DFT results

G0W0@r²SCAN predicts that monoclinic AgMgF5 [C2/c, monoclinic] (gap: G0W0, wavelength: 589, thickness: 500) has a calculated G0W0 band gap to which the spectrum is shifted of 4.70 eV.
G0W0@r²SCAN predicts that rhombohedral MgTiCl6 [R-3, rhombohedral] has a calculated G0W0 band gap to which the spectrum is shifted of 3.78 eV and a one-shot GW band gap of 3.78 eV.
G0W0@r²SCAN gives hexagonal Ra2TiSnO6 [P63mc, hexagonal] a calculated G0W0 band gap to which the spectrum is shifted of 4.92 eV and a one-shot GW band gap of 4.92 eV.
G0W0@r²SCAN gives LiTaMoO6 [P31c] (gap: G0W0, wavelength: 285, thickness: 500) a calculated G0W0 band gap to which the spectrum is shifted of 3.68 eV and a one-shot GW band gap of 3.68 eV.
G0W0@r²SCAN gives orthorhombic Ba3YSb2O9 [Immm, orthorhombic] (gap: G0W0, wavelength: 285, thickness: 500) a calculated G0W0 band gap to which the spectrum is shifted of 3.44 eV and a one-shot GW band gap of 3.44 eV.
G0W0@r²SCAN predicts that tetragonal SrAl2Se4 [I422, tetragonal] has a calculated G0W0 band gap to which the spectrum is shifted of 4.70 eV and a one-shot GW band gap of 4.70 eV.
G0W0@r²SCAN gives double perovskite Ba2MgMoO6 (gap: G0W0, wavelength: 589, thickness: 500) a calculated G0W0 band gap to which the spectrum is shifted of 3.80 eV. In experiments on Ba2MgMoO6 (Fm-3m), the band gap is 2.7 eV (powder, diffuse reflectance).
G0W0@r²SCAN gives orthorhombic Ba3LuSb2O9 [Immm, orthorhombic] (gap: G0W0, wavelength: 297, thickness: 500) a calculated G0W0 band gap to which the spectrum is shifted of 3.36 eV.
G0W0@r²SCAN gives orthorhombic AsO2 [Pnma, orthorhombic] a calculated G0W0 band gap to which the spectrum is shifted of 6.77 eV and a one-shot GW band gap of 6.77 eV.
G0W0@r²SCAN gives BaAl2Se4 [Cccm] (gap: G0W0, wavelength: 230, thickness: 500) a calculated G0W0 band gap to which the spectrum is shifted of 4.81 eV and a one-shot GW band gap of 4.81 eV.
G0W0@r²SCAN gives Ba8HfSn7O24 [I4/mmm] (gap: G0W0, wavelength: 589, thickness: 500) a calculated G0W0 band gap to which the spectrum is shifted of 3.69 eV.
G0W0@r²SCAN predicts that rhombohedral Ba3Ge2O4Te3 [R3m, rhombohedral] has a calculated G0W0 band gap to which the spectrum is shifted of 3.11 eV and a one-shot GW band gap of 3.11 eV. Experiment gives it a band gap of 2.08 eV (trigonal).